Computed values

compound & space group & expt. & functional & volume [Å³/atom] \\
\hline
rock-salt CdO & - & volume 12.95 Å³/atom (diffraction) & r2SCAN+rVV10 & 12.9 \\
Y2Cr3O12 & C222, orthorhombic & - & r²SCAN & 16.6 \\
CaTi3N4 & P63/mmc, hexagonal & - & r²SCAN & 10.4 \\
Mg2ZnN2 & P63/mmc, hexagonal & - & r²SCAN & 12.2 \\
YIrTe & F-43m, cubic & - & r2SCAN+rVV10 & 22.9 \\
ScTiNbB6 & P6mm & - & r²SCAN & 9.2 \\
RbPbF3 & Amm2, orthorhombic & - & r2SCAN+rVV10 & 20.5 \\
NaLa2BiSeS & P-3m1 & - & rev-vdW-DF2 & 29.8 \\